[r2SCAN meta-GGA] RbNa2PbF8 (P2/m): net magnetization = 0.00 μB per atom
[r2SCAN meta-GGA] Heusler Co2VGa: net magnetization = 0.50 μB per atom [measured: saturation moment per atom = 0.5 μB (2 K, vibrating sample magnetometry)]
[r2SCAN meta-GGA] NiPd4Se8 (R-3m): net magnetization = 0.03 μB per atom
[r2SCAN meta-GGA] Sc4FeCo3 (I4/mmm): net magnetization = 0.13 μB per atom
[r2SCAN meta-GGA] FeNi5 (Amm2): net magnetization = 1.09 μB per atom
[r2SCAN meta-GGA] BaCo4Ge6 (I-42m): net magnetization = 0.05 μB per atom
[r2SCAN meta-GGA] TiCuAu4 (Pmmm): net magnetization = 0.00 μB per atom
[r²SCAN+U] NiGeF6 (R-3): net magnetization = 0.00 μB per atom
[r2SCAN meta-GGA] ScMgZrCu (P4mm): net magnetization = 0.08 μB per atom
[r²SCAN+U+rVV10] RbTlFeCl5 (C2/c): net magnetization = 0.00 μB per atom
[r2SCAN meta-GGA] TiV4Fe (C2/m): net magnetization = 0.00 μB per atom
[r²SCAN+U+rVV10] KFeH4P4O14 (P-1): net magnetization = 0.00 μB per atom
[r2SCAN meta-GGA] CrMnAl2 (P4mm): net magnetization = 0.18 μB per atom
[r2SCAN meta-GGA] LaNi3Pd2 (P6/mmm): net magnetization = 0.28 μB per atom
[r²SCAN+U] NaFeTc2O8 (C2/m): net magnetization = 0.25 μB per atom
[r²SCAN+rVV10] RbGdZnS3 (Cmcm): net magnetization = 0.00 μB per atom
[r2SCAN meta-GGA] Sr2ZrIrO6 (P21/c): net magnetization = 0.10 μB per atom
[r2SCAN meta-GGA] Ni5RhPt4 (P4/mmm): net magnetization = 0.70 μB per atom
[r²SCAN+U+rVV10] KMnInBr4 (P21/m): net magnetization = 0.00 μB per atom
[r2SCAN meta-GGA] Zr9Zn4O3 (P63/mmc): net magnetization = 0.10 μB per atom
[r²SCAN+U] NaLiCrCl6 (P312): net magnetization = 0.22 μB per atom
[r²SCAN+rVV10] MnSn2Te3 (Pnma): net magnetization = 0.00 μB per atom
[r²SCAN+rVV10] MnSb4Se7 (Cm): net magnetization = 0.00 μB per atom
[r²SCAN+U] Ca6Co3RhO12 (P-1): net magnetization = 0.18 μB per atom